MnZnO2 (space group Pmc21), -3% biaxial strain in the (001) plane | PBE | a 3.236 Å | cell parameter along the b axis 5.615 Å | cell parameter along the c axis 5.567 Å | density 5.000 g/cm³ | nearest-neighbor distance averaged over all atoms 2.006 Å | shortest center-to-vertex distance in the O coordination polyhedron 1.993 Å
ScF3 (space group Pm-3m) | PBE | a 4.059 Å | density 2.532 g/cm³ | nearest-neighbor distance averaged over all atoms 2.029 Å [expt.: a = 4.014 Å (295 K, powder X-ray diffraction), density 2.5 g/cm³]
Cd2ZnSeTe2 (space group Imm2, No. 44), ε_biax = +2% in the (100) plane | r²SCAN | a 4.336 Å | cell parameter along the b axis 4.533 Å | cell parameter along the c axis 19.20 Å | density 5.493 g/cm³ | nearest-neighbor distance averaged over all atoms 2.690 Å | shortest center-to-vertex distance in the Se coordination polyhedron 2.542 Å
Ir-Ni compound Ir11Ni (space group P-6m2, No. 187), +2.4% strain applied along the [1-100] axis | PBE | a 2.782 Å | cell parameter along the c axis 26.27 Å | density 20.79 g/cm³ | nearest-neighbor distance averaged over all atoms 2.689 Å | shortest center-to-vertex distance in the Ir coordination polyhedron 2.592 Å | maximum distance from Ir to its first-shell neighbors 2.782 Å
Fe-Ni compound Fe4Ni (space group Fmmm, No. 69), ε_biax = -0.5% in the (001) plane | LDA | a 2.794 Å | cell parameter along the b axis 3.817 Å | cell parameter along the c axis 19.31 Å | density 9.098 g/cm³ | nearest-neighbor distance averaged over all atoms 2.365 Å | shortest center-to-vertex distance in the Ni coordination polyhedron 2.365 Å
KMg2Se2 (potassium magnesium selenide) (space group I4/mmm, No. 139), under 1.5 GPa | PBE | a 4.409 Å | cell parameter along the c axis 13.92 Å | density 3.015 g/cm³ | nearest-neighbor distance averaged over all atoms 2.874 Å | average distance from the Mg site to its 4 nearest neighbors 2.670 Å
Pb2ZrTiO6 (lead zirconium titanium oxide) (space group R3m, No. 160), ε_biax = -1% in the (0001) plane | r²SCAN | a 5.677 Å | cell parameter along the c axis 14.35 Å | density 8.078 g/cm³ | nearest-neighbor distance averaged over all atoms 2.050 Å | shortest center-to-vertex distance in the Ti coordination polyhedron 1.885 Å | maximum distance from Ti to its first-shell neighbors 2.071 Å
TiVS4 (titanium vanadium sulfide), sheet | PBEsol | a 3.234 Å | cell parameter along the b axis 5.605 Å | nearest-neighbor distance averaged over all atoms 2.356 Å | thickness excluding van der Waals radii 2.934 Å